Simulation summary

Crystal & Symmetry & Case & Functional & Result & lab value \\
\hline
BaAl2O4 & Ama2 & - & DFT (PBEsol) & formation energy -3.1 eV per atom & BaAl2O4 (P63): formation enthalpy -2324 kJ/mol (298 K, Kubaschewski's thermochemical tables) \\
Co2Ge3 & C2/c & (010) surface, 7.4 Å film & r2SCAN meta-GGA & surface energy 1.1 J/m² & - \\